Calculated properties

| compound | space group | system | observed | method | remark | result |
|---|---|---|---|---|---|---|
| Sn6S | P-31c | -0.5% biaxial strain in the (0001) plane | - | rev-vdW-DF2 | - | average volume per atom 26.2 A^3/atom |
| InAl3N4 | P3m1 | -1% biaxial strain in the (0001) plane | - | DFT-PBEsol | - | frequency of the lowest Γ-point optical mode (negative values denote imaginary frequencies) 93.24 cm⁻¹; orientationally averaged electronic relative permittivity ε_r,∞ 5.366 |
| ReSSe | #2 | (001) biaxial strain, ε = -1% | unstrained ReSSe (alloy, P-1): optical gap 1.39 eV (exciton peak in optical absorption) | HSE06@PBE | - | computed electronic band gap 1.78 eV |
| InKRb₂F₆ | #225 | (001) biaxial strain, ε = +3.6% | - | SevenNet-l3i5 (machine-learned potential) | - | energy relative to the unstrained structure 10.43 meV per atom; mean in-plane stress (negative in compression) 2.085 GPa |
| AgKCl₂ | #164 | - | - | DFT-r2SCAN | - | a 4.094 Å; unit-cell edge length c 7.043 Å; calculated density 3.538 g cm⁻³; mean nearest-neighbour distance 2.882 Å |
| Cd₃Sc | #225 | P = 3 GPa | - | DFT (LDA) | - | electronic density of states near the Fermi level (within about 0.2 eV) 0.387 states/eV per atom; Fermi-surface average of v_F 6.688 10⁵ m/s |
| Cr₂Ta₅WN₈ | #8 | at the lattice parameters of WMo₅Cr₂N₈ | - | DFT-HSE06 | doubtful: the run may have ended in a false, metastable or unconverged electronic or spin state | net magnetization 0.04 μB/atom |
| NiTiGeSi | #31 | - | - | optB88-vdW | - | average volume per atom 14.4 A^3/atom |